Calculated properties

A (101)-oriented surface of C16 Zr2Fe (8.3 Å slab) was studied in DFT (PBEsol), where its work function equals 3.78 eV.

As measured, VSe2 (P-3m1) has a work function of 5 eV (film, 1 layer, 300 K, synchrotron photoemission). Within rev-vdW-DF2, a two-dimensional (2D) nanosheet of trigonal vanadium diselenide in P-3m1 (4-layer-thick film) (remark: not the ground state; doubtful) is found to have a work function of 5.27 eV.

A (11-20)-oriented surface of rhombohedral Li3InGa in R3m (4.6 Å slab) was studied in DFT (PBE), where its work function equals 3.47 eV.

A two-dimensional (2D) nanosheet of Ge3Bi3Sb2AsSe12 was studied in DFT (PBEsol) (remark: doubtful), where its work function equals 4.92 eV.

A (11-20)-oriented surface of hexagonal titanium aluminide in P-6m2 (4.3 Å slab) was studied in r2SCAN meta-GGA, where its work function equals 3.77 eV.

A (100)-oriented surface of orthorhombic TiNiGe2 in Pmn21 (5.8 Å slab) was studied in DFT (PBEsol), where its work function equals 4.52 eV.

Within DFT-LDA, a (110)-oriented surface of zinc-blende gallium bismuthide in F-43m (11.2 Å slab) is found to have a work function of 4.07 eV.

In the lab, In (I4/mmm) shows a work function of 4.16 eV. Within DFT-LDA, a (110)-oriented surface of cubic indium in Im-3m (15.8 Å slab) is found to have a work function of 4.28 eV.